Calculated properties

In₂AlAsSb₂ in #156 was studied in PET-OMat-S (machine-learned potential), where its lowest optical phonon frequency at Γ (imaginary shown as negative) equals 23.06 cm⁻¹. Within PBEsol, AgNaCu₂Se₂ in #164 is found to have a mean density of states in a window of roughly ±0.2 eV centred on E_F of 0.045 states/eV per atom, a polycrystalline shear modulus in the Voigt-Reuss-Hill approximation of 16.25 GPa, a polycrystalline Young's modulus (Hill) of 44.22 GPa, a C11 of 116.7 GPa, a C12 of 66.57 GPa and a C13 of 32.57 GPa. Ba₂Cu₂Cd₂S₅ in #12 (uniaxially strained by +2% along [001], zero transverse strain) was studied in r2SCAN, where its lowest optical phonon frequency at Γ (imaginary shown as negative) equals 39.69 cm⁻¹, its mean clamped-ion dielectric constant equals 6.135 and its n_avg (long-wavelength limit, mean over directions) equals 2.477. Within PBEsol, ordered Si₀.₅Ge₀.₁Sn₀.₄ in #119 (under 2 GPa pressure) is found to have a lowest optical phonon frequency at Γ (imaginary shown as negative) of 52.30 cm⁻¹. Within r2SCAN, WO3 in Pm-3m (+3.6% biaxial strain in the (111) plane) is found to have a volume per atom of 14.1 A^3/atom. Measurements on unstrained WO3 (P21/c) find a volume of 13.22 Å³/atom (diffraction). Pt₃Au₂Cu in #164 (uniaxial [1-100] strain of -1%) was studied in SevenNet-l3i5 (machine-learned potential) (remark: without LO-TO splitting), where its ω_max(Γ) equals 223 cm⁻¹. InS in Pnnm was studied in HSE06 (remark: doubtful: the result may owe much to the strain of another method's geometry), where its computed band gap E_g equals 2.23 eV. When InS (Pnnm) is measured, the band gap is 2.07 eV (β, orthorhombic, indirect). Within r2SCAN, Al₂BP₃ in #119 is found to have a cell parameter a of 3.609 Å, a c-axis length of 16.01 Å, a crystallographic density D_x of 2.512 g/cm^3 and a mean nearest-neighbor separation of 2.208 Å.